BiTlS₂ (R-3m)
functional: PET-OMat-S (machine-learned potential)
atomic volume: 27.7 Å³ per atom
measured: volume = 26.59 Å³/atom (295 K, diffraction)